When ZrTe2 in Pa-3 is calculated with DFT (LDA), the shear modulus (VRH average) is 20.95 GPa, the isotropic Young's modulus in the Voigt–Reuss–Hill (VRH) scheme is 57.49 GPa, the Poisson's ratio νH in the Hill approximation is 0.372, the longitudinal sound velocity vl (polycrystalline) is 3.940 km/s, the vt (polycrystal) is 1.780 km/s and the ΘD (elastic) is 194.5 K.
When NiAl3 in R-3m (+1.5% biaxial strain in the (0001) plane) is calculated with rev-vdW-DF2 (remark: doubtful), the average Fermi velocity is 6.214 10⁵ m/s.
When W in Im-3m is calculated with DFT-PBE, the bulk elastic modulus is 305 GPa. As measured, it has a bulk modulus of 308 GPa (bcc, earlier compression experiment).
We ran MACE-MPA-0 (machine-learned potential) on CrTe2 in Pa-3 (remark: doubtful: it includes the strain energy of another functional's geometry) and found that its relative energy (octahedral 1T polymorph taken as zero) is 46.21 meV atom⁻¹.
When cubic O3W (ε_biax = -1.5% in the (001) plane) is calculated with BLYP, the elastic strain energy is 12.94 meV atom⁻¹ and the average in-plane stress (σxx + σyy)/2 (tensile > 0) is -9.978 GPa.
We ran rev-vdW-DF2 on Ge4SSe3 in No. 6 and found that its cell volume per atom is 23 Å^3/atom.
When Ag3Cu3Sb2 in No. 25 is calculated with PET-OMat-S (machine-learned potential), the lowest q = 0 optical phonon frequency ν_opt (minus sign if imaginary) is 17.28 cm-1.
We ran DFT-PBE on an ultrathin sheet of MoS2 (uniaxial Δa/a0 = +2% at fixed transverse dimensions, with a the shortest lattice vector) and found that its mean nearest-neighbor separation is 2.411 Å, its vertical distance between the top and bottom atoms is 3.105 Å, its distance from sulfur to the closest atom in its first coordination shell is 2.411 Å and its maximum distance from S to its first-shell neighbors is 2.425 Å.
We ran DFT-PBEsol on t-O2Zr (+2% [001] uniaxial strain, lateral dimensions fixed) and found that its lowest q = 0 optical phonon frequency ν_opt (minus sign if imaginary) is 93.11 cm-1.
When CoCuFe2 in No. 10 (ε_biax = +3.6% in the (001) plane) is calculated with CHGNet 0.3.0 (machine-learned potential), the elastic strain energy is 19.85 meV atom⁻¹ and the average in-plane stress (σxx + σyy)/2 (tensile > 0) is 7.162 GPa.
We ran PET-MAD-S 1.6 (machine-learned potential) on wurtzite SZn (ε_biax = -2% in the (0001) plane) (remark: without LO-TO splitting) and found that its highest phonon wavenumber at q = 0 (without LO–TO splitting) is 344 cm-1. Measurements on unstrained SZn (F-43m) find a highest zone-centre phonon of 277.5 cm⁻¹ (16 K, Raman scattering).
When B2N3Sb in No. 12 is calculated with DFT (LDA), the harmonic mean of the directional hole effective masses is 0.941 mₑ.
When AuCuSn8 in No. 21 (uniaxial [100] strain of +2%) is calculated with DFT-PBEsol, the lattice parameter a is 6.566 Å, the b lattice parameter is 11.50 Å, the c lattice constant is 6.425 Å, the theoretical density is 8.286 g cm⁻³, the mean nearest-neighbor separation is 2.776 Å and the distance from gold to the closest atom in its first coordination shell is 2.855 Å.
We ran PBE+D3(BJ)+U on S2Se3TeZn6 in No. 156 (shear strain of +1.5% between the [0001] and [1-100] directions) and found that its conduction-band effective mass is 0.14 mₑ.
We ran PBE0 on IPPbSr in No. 25 and found that its theoretical direct gap Eg,dir is 2.382 eV.
When EuCu in Pm-3m is calculated with DFT-PBE, the average Fermi velocity is 2.990 10⁵ m/s and the max. atomic spin moment ms is 6.571 μ_B.
When Ge4PbSn in No. 5 is calculated with optB88-vdW, the density of electronic states g(E) within roughly 0.4 eV on either side of the Fermi level is 0.334 states/eV per atom.
We ran optB88-vdW on Al2SeTe in No. 160 and found that its formation energy from the elements is -0.6 eV atom⁻¹.
We ran rVV10 on BiO6Pb2Ta in No. 25 (remark: doubtful) and found that its harmonic mean of the directional hole effective masses is 1.383 mₑ.
We ran rev-vdW-DF2 on Al2Ge2S5 in No. 164 and found that its theoretical bandgap is 0.0 eV.
When AlAs3GaIn in No. 156 is calculated with DFT-PBE, the c44 is 29.59 GPa, the Poisson's ratio νH in the Hill approximation is 0.258, the empirically estimated Vickers hardness is 4.937 GPa, the longitudinal sound velocity vl (polycrystalline) is 4.608 km/s, the vt (polycrystal) is 2.631 km/s and the ΘD (elastic) is 295.5 K.
We ran PET-OMAD-S (machine-learned potential) on ZrTi3Si4 in Pm (+1.2% biaxial strain in the (001) plane) and found that its cell volume per atom is 15 Å^3/atom.
When laitakarite (Bi4Se3) is calculated with PBE+D3(BJ), the lattice parameter a is 4.275 Å, the c lattice constant is 39.53 Å, the theoretical density is 8.540 g cm⁻³, the mean nearest-neighbor separation is 2.960 Å, the distance from selenium to the closest atom in its first coordination shell is 2.899 Å and the maximum distance from Se to its first-shell neighbors is 3.074 Å. In experiments on it, a = 4.27, c = 39.97 Å (laitakarite type).
We ran DFT-PBE on Al2O6SrZr in No. 123 and found that its harmonic mean of the directional hole effective masses is 0.798 mₑ.